DFT results

Within PBEsol, Ta2WB6 in R-3m (-2% uniaxial strain along [11-20]) is found to have a cell volume per atom of 9 Å^3/atom.
Within PBEsol, VCoGe in Pnma (+2% biaxial strain in the (100) plane) is found to have a cell volume per atom of 13 Å^3/atom.
Within PBEsol, Ti3NbCN2 in Imm2, no. 44 is found to have a cell volume per atom of 11 Å^3/atom.
C10H14MgN4O8 in P-1, no. 2 (+1.5% biaxial strain in the (001) plane) was studied in SevenNet-l3i5+D3(BJ) (machine-learned potential), where its cell volume per atom equals 9 Å^3/atom. In experiments on unstrained C10H14MgN4O8 (P-1), the volume is 9.69 Å³/atom (293 K, diffraction).
Cs2H2Te in C2/c, no. 15 was studied in r2SCAN, where its cell volume per atom equals 36 Å^3/atom.
Within HSE06, HgSb2SeSCl2 in Cm (+1% biaxial strain in the (100) plane) is found to have a cell volume per atom of 31 Å^3/atom.
Within r2SCAN+D3(BJ)-ATM, C10Br8N2 in P2_1/c, no. 14 (at 1 GPa) is found to have a cell volume per atom of 19 Å^3/atom.
Within r2SCAN, PbCd3SSe3 in P3m1, no. 156 is found to have a cell volume per atom of 30 Å^3/atom.
Within r2SCAN, Y2AuCu in Pmc2_1, no. 26 is found to have a cell volume per atom of 23 Å^3/atom.
Within r2SCAN, Ag2CuInS4 in C2, no. 5 is found to have a cell volume per atom of 22 Å^3/atom.
Within r2SCAN, InGaMgSe4 in R3m, no. 160 is found to have a cell volume per atom of 26 Å^3/atom.
NbCo2 in P6_3/mmc, no. 194 was studied in PET-OMat-S (machine-learned potential), where its cell volume per atom equals 13 Å^3/atom. Experiment gives NbCo2 (Fd-3m) a volume of 12.95 Å³/atom (diffraction).
Within LDA, Pb2SnTiO6 in Fm-3m is found to have a cell volume per atom of 12 Å^3/atom.
Ag7Ga2 in P-3m1 was studied in PBEsol+D3(BJ), where its cell volume per atom equals 16 Å^3/atom.
GaB2As2Sb in Imm2, no. 44 (+1% biaxial strain in the (100) plane) was studied in PBEsol, where its cell volume per atom equals 18 Å^3/atom.
InGa2S4 in Pm was studied in rev-vdW-DF2, where its cell volume per atom equals 21 Å^3/atom.